First-principles data

Crystal  Space group  Case  Theory  Remark  Highest-frequency Γ mode without LO–TO splitting [cm⁻¹]  measured
C2TaTi  R3m  -  hybrid DFT (HSE06)  without LO-TO splitting  745  -
B19 PtTi  Pmma  under biaxial strain of +2% in the (001) plane, other dimensions fixed  DFT (r2SCAN)  without LO-TO splitting  227  -
AgZr3  I4/mmm  -  DFT (r2SCAN)  without LO-TO splitting  188  -
Mo3W4  R3m  -  EAM (force field)  without LO-TO splitting  246  -
Ba2Zn  I4/mcm  -  hybrid DFT (HSE06)  without LO-TO splitting  92  -
MoB2 (molybdenum diboride)  P6_3/mmc  -  DFT (PBEsol)  without LO-TO splitting  925  -
AlO2SY  P4mm  -  DFT (r2SCAN)  without LO-TO splitting  636  -
La3Na3S3SeTe2  Cm  -  DFT (PBEsol)  without LO-TO splitting  222  -
LiNaSe4SiZn  Pc  -  DFT (PBEsol)  without LO-TO splitting  428  -
C4CoHgN4SSe3  P1  -  MACE-MPA-0 (machine-learned potential)  without LO-TO splitting  2147  -
ZnSiN2 (zinc silicon nitride)  I-42d  under biaxial strain of +2% in the (110) plane, other dimensions fixed  DFT (PBEsol)  without LO-TO splitting  835  -
zinc aluminate spinel  Fd-3m  uniaxial [110] strain of -0.75%  PET-OMAD-S (machine-learned potential)  without LO-TO splitting  749  unstrained ZnAl2O4 (Fd-3m): highest zone-centre phonon 758 cm⁻¹ (single crystal, Raman)
zinc-blende GeSi  -  -  GFN1-xTB (tight binding)  without LO-TO splitting  332  Si0.5Ge0.5 (diamond-type random alloy, Fd-3m): highest zone-centre phonon 490 cm⁻¹ (film, 300 K, Raman scattering)
Po2SSeZn4  I-4  uniaxial [110] strain of +2%  DFT (r2SCAN)  without LO-TO splitting  275  -
CV2  P-3m1  [0001], [1-100] shear strain component = +5.4%  MACE-MPA-0 (machine-learned potential)  without LO-TO splitting  562  -
AlRu2Sc3  P4/mmm  -  SG4  without LO-TO splitting  328  -
CsCdTlCl6  P312  -0.75% biaxial strain in the (0001) plane  DFT (PBEsol)  without LO-TO splitting  243  -
Pd7Ti  Fm-3m  -1.5% (001) biaxial strain  EAM (force field)  without LO-TO splitting  276  -
C2InMn2  Cmmm  -  DFT (PBEsol)  not the ground state; without LO-TO splitting  908  -
HfMo2Pt2Ti3  I4mm  -  PET-OMat-S (machine-learned potential)  without LO-TO splitting  278  -
Cd2S3SeZn2  P1  -  DFT (r2SCAN)  without LO-TO splitting  331  -
AlGa2N3  I-4m2  2.5 GPa  DFT (r2SCAN)  without LO-TO splitting  765  -
CsPbCO3F  P-6m2  +1% biaxial strain in the (0001) plane  hybrid DFT (HSE06)  without LO-TO splitting  1461  unstrained CsPbCO3F (P-6m2): highest zone-centre phonon 1407 cm⁻¹ (vibrational spectroscopy)
BaCaOS  P6_3mc  -  DFT (PBEsol)  without LO-TO splitting  540  -
AsIn2P  P2_1/m  -  GAM  without LO-TO splitting  355  -
As2In5NP2  R3m  -0.8% (0001) biaxial strain  MACE-MPA-0 (machine-learned potential)  without LO-TO splitting  513  -
LaRhSi  P4/nmm  cell parameters taken from CaRhSi  DFT (r2SCAN)  without LO-TO splitting  351  -
CIr  P6_3/mmc  cell parameters taken from IrB  DFT (PBEsol)  doubtful; without LO-TO splitting  105  -
Mo2VZr2  R-3m  -  hybrid DFT (HSE06)  without LO-TO splitting  231  -
C2Mo3N3Ta2  P-6m2  -  DFT (PBEsol)  without LO-TO splitting  728  -
Cu5Mn  Cmmm  -  MACE-MPA-0 (machine-learned potential)  without LO-TO splitting  224  -
Cu2PS4  I-42m  +1.2% (001) biaxial strain  SevenNet-l3i5 (machine-learned potential)  without LO-TO splitting  469  -